First-principles data

r²SCAN+rVV10 gives wurtzite BeS in P63mc a volume per atom of 14.4 A^3/atom.
DFT-r2SCAN predicts that BaSiF6 (barium silicofluoride) in R-3m has a volume per atom of 13.1 A^3/atom. When it is measured, the volume is 13.08 Å³/atom (diffraction).